Task: estimate the LDA result for the (110) surface of Pb2SeS (space group P4/mmm) (6.1 Å film).
Answer: theoretical bandgap 1.32 eV
Experimentally, bulk PbS0.5Se0.5 (alloy, Fm-3m) has a band gap of 0.33 eV (300 K).

Q: What does PET-OMat-S (machine-learned potential) give for orthorhombic Ni2CoMn (space group Pmmm, no. 47)?
A: The VRH shear modulus G is 70.59 GPa and the VRH Young's modulus is 184.1 GPa.

Q: What does r2SCAN+SOC give for a (100)-oriented orthorhombic Mo2Ta surface (space group Fmmm, no. 69) (4.8 Å thick) (remark: doubtful: it includes the strain energy of another functional's geometry)?
A: The surface energy σ is 3.54 J/m2.

Task: estimate the vdW-DF-cx result for monoclinic In6Se5S (space group Cm, no. 8).
Answer: CBM effective mass 0.09 m0

Q: What does r²SCAN give for the (110) surface of Cs2SiF6 (space group Fm-3m) (9.4 Å film)?
A: The average nearest-neighbor distance ⟨d_NN⟩ is 2.005 Å, the z_max − z_min of the slab's atomic positions is 8.478 Å and the minimum atomic pair distance r_min is 1.678 Å.

Q: What does HSEsol give for a substitutional N impurity at the O site in CaCl2-type titanium(IV) oxide ((100)-oriented, in-plane biaxial strain of -1.5%, 1 of 32 sites doped) (remark: doubtful)?
A: The theoretical largest gap near E_F is 2.316 eV.
In the lab, undoped TiO2 (tetragonal) shows a band gap of 3.05 eV.

Q: What does LDA give for a (010)-oriented orthorhombic ZnMg5O6 surface (space group Cmmm, no. 65) (6.3 Å thick)?
A: The ionization energy is 4.67 eV.

Q: What does HSE06@PBE give for a sheet of BiSbSe2Te (space group R3m) (2 layers) (remark: doubtful)?
A: The EA is 4.52 eV.

Task: estimate the HSEsol result for Hf2SnPbSi4O16 (space group Imm2) (remark: doubtful: it includes the strain energy of another functional's geometry).
Answer: ΔE_mix vs. Cmm2 HfSnSi2O8 and Cmm2 HfPbSi2O8 1.436 meV/atom

Task: estimate the SevenNet-0 (machine-learned potential) result for a (010)-oriented wolframite-type indium orthovanadate surface (11.5 Å thick).
Answer: surface energy σ 0.46 J/m2

Q: What does GGA-PBEsol give for a substitutional Cl impurity at the N site (next to 6 Ti) in cubic CrTi3N4 (space group Pm-3m, no. 221) (doped with 25% chlorine)?
A: The average DOS within approximately ±0.4 eV of the Fermi level is 0.551 states/eV per atom, the spin polarization around the Fermi energy is 9.22 %, the total spin moment m_s of the cell is 3.017 μB and the largest local spin magnetic moment μ_spin is 2.469 μB.

Q: What does LDA give for Zn2SeTe (space group R3m)?
A: The theoretical largest gap near E_F is 0.357 eV and the theoretical electronic gap between occupied and empty levels is 0.357 eV.
When ZnSe0.5Te0.5 (alloy, F-43m) is measured, the band gap is 2.3 eV.

Q: What does MACE-MPA-0 (machine-learned potential) give for Li4Mg3Hg (space group Im-3m)?
A: The volume per atom is 19.3 A^3/atom.

Task: estimate the GGA-PBEsol result for the (111) face of auricupride (Cu3Au) (4.3 Å thick).
Answer: average nearest-neighbor distance ⟨d_NN⟩ 2.571 Å, z_max − z_min of the slab's atomic positions 2.341 Å and minimum atomic pair distance r_min 2.547 Å

Task: estimate the PBE+D3(BJ) result for trigonal VWS2Se2 (space group P3m1, no. 156).
Answer: a 3.214 Å and unit-cell edge length c 12.19 Å

Task: estimate the r²SCAN result for Cu3Al (space group Pmmn).
Answer: a 4.191 Å, unit-cell parameter b 5.133 Å, unit-cell edge length c 4.484 Å, density 7.492 g/cm3, average nearest-neighbor distance ⟨d_NN⟩ 2.561 Å and minimum atomic pair distance r_min 2.557 Å